[PBEsol] TiPtNi2Si4 [Pm, monoclinic]: mean distance from the Ti site to its 16 nearest neighbours = 3.016 Å
[MACE-MPA-0 (machine-learned potential)] Li2ZrWO6 [R3, rhombohedral]: elastic constant C44 = 79.07 GPa, Poisson's ratio (Hill average) = 0.231, longitudinal speed of sound in a polycrystal = 6.068 km/s, transverse speed of sound in a polycrystal = 3.589 km/s, elastic Debye temperature = 527.7 K
[GFN1-xTB (tight binding)] ordered InP0.5As0.5 [P3m1, trigonal]: volume = 27.3 Å³ per atom
[HSE06@PBE] WSeTe [P-6m2, hexagonal]: calculated band gap = 1.13 eV
[GFN1-xTB (tight binding)] GaAlAs2 [F-43m]: energy relative to the R3m order = 0.060 meV/atom
[SevenNet-0 (machine-learned potential)] CaTa2O6 [P4_2/mnm, tetragonal]: lowest optical phonon at the zone centre (negative if imaginary) = 31.56 cm⁻¹
[PBE] zinc-blende GaN: lattice constant a = 4.549 Å, density = 5.906 g/cm³, mean distance to the nearest neighbour = 1.970 Å, shortest distance from Ga to another atom = 1.970 Å [measured: a = 4.53 Å (zincblende), density 6.095 g/cm³ (zincblende)]
[PBE] HfGeW2O10 [Pmm2, orthorhombic] (remark: doubtful: it includes the strain energy of another functional's geometry): formation energy = -2.20 eV per atom
[B3LYP] β-H2NiO2: largest spin moment on one atom = 1.687 μB [measured: ordered moment 2 μB (beta, brucite type, powder, for Ni, neutron diffraction)]
[vdW-DF-cx] MgCuSSe [P3m1, trigonal]: density of states within about 0.2 eV of the Fermi level = 0.569 states/eV per atom, mean Fermi velocity = 3.305 10⁵ m/s
[r²SCAN] SiO2 [Fddd, orthorhombic]: hole mass (harmonic mean over directions) = 2.392 m_e
[LDA] MgCdZn2O4 [P4mm]: mean electron effective mass = 0.21 electron masses
[PBE] SiGe [R-3m], +3% uniaxial strain along [11-20], other dimensions held: energy relative to the unstrained cell = 8.949 meV/atom, uniaxial stress, positive in tension = 4.236 GPa
[PBEsol] Nd2S3 [P-3m1, trigonal]: largest spin moment on one atom = 2.900 μB
[PBE] Ta3W3Al2C4 [P-3m1, trigonal]: formation energy = -0.27 eV per atom
[SevenNet-0 (machine-learned potential)] Tl2VCS [P-6m2, hexagonal]: volume = 20.1 Å³ per atom